Simulation summary

Q: What does r2SCAN give for TaOs4Al3 in Im-3m?
A: The G-modulus is 130 GPa and the elastic modulus is 336 GPa.

Q: What does r2SCAN give for WC in R3m?
A: The G-modulus is 262 GPa and the elastic modulus is 645 GPa.
As measured, WC (P-6m2) has a shear modulus of 262 GPa (298 K) and a Young's modulus of 710 GPa.

Task: estimate the r2SCAN result for Ti5Si4 in Pnma.
Answer: G-modulus 102 GPa and elastic modulus 249 GPa
As measured, Ti5Si4 (P41212) has a Young's modulus of 241 GPa (polycrystal, nanoindentation at 50 mN).

Task: estimate the r2SCAN result for O$_{10}$Zr$_9$ in No. 5.
Answer: G-modulus 127 GPa and elastic modulus 317 GPa

Task: estimate the r2SCAN result for In$_5$Mg$_7$N$_5$S$_{15}$Zn$_8$ in No. 26.
Answer: G-modulus 32 GPa and elastic modulus 86 GPa

Q: What does r2SCAN give for Y3Ni2RuAl3 in P-62m?
A: The G-modulus is 31 GPa and the elastic modulus is 84 GPa.

Task: estimate the r2SCAN result for S$_5$Se$_2$TeZn$_8$ in No. 5.
Answer: G-modulus 33 GPa and elastic modulus 85 GPa

Task: estimate the r2SCAN result for Ge$_2$O$_7$Tl$_2$ in No. 92.
Answer: G-modulus 41 GPa and elastic modulus 111 GPa

Q: What does r2SCAN give for Sc3InO in P63/mmc?
A: The G-modulus is 66 GPa and the elastic modulus is 162 GPa.

Task: estimate the r2SCAN result for CuNa$_3$O$_{12}$Ta$_4$ in No. 137.
Answer: G-modulus 108 GPa and elastic modulus 267 GPa

Q: What does r2SCAN give for O$_4$Pd$_2$Y in No. 88?
A: The G-modulus is 66 GPa and the elastic modulus is 177 GPa.

Q: What does r2SCAN give for Hf$_6$IrSb$_2$ in No. 189?
A: The G-modulus is 73 GPa and the elastic modulus is 186 GPa.

Q: What does r2SCAN give for ErTaIr6 in P4/mmm, no. 123?
A: The G-modulus is 161 GPa and the elastic modulus is 406 GPa.

Task: estimate the r2SCAN result for ordered TiGe$_{0.25}$Si$_{0.75}$ in No. 11.
Answer: G-modulus 99 GPa and elastic modulus 243 GPa

Task: estimate the r2SCAN result for CoRu$_7$ in No. 187.
Answer: G-modulus 175 GPa and elastic modulus 442 GPa

Task: estimate the r2SCAN result for pyrite-type N$_2$Si.
Answer: G-modulus 369 GPa and elastic modulus 820 GPa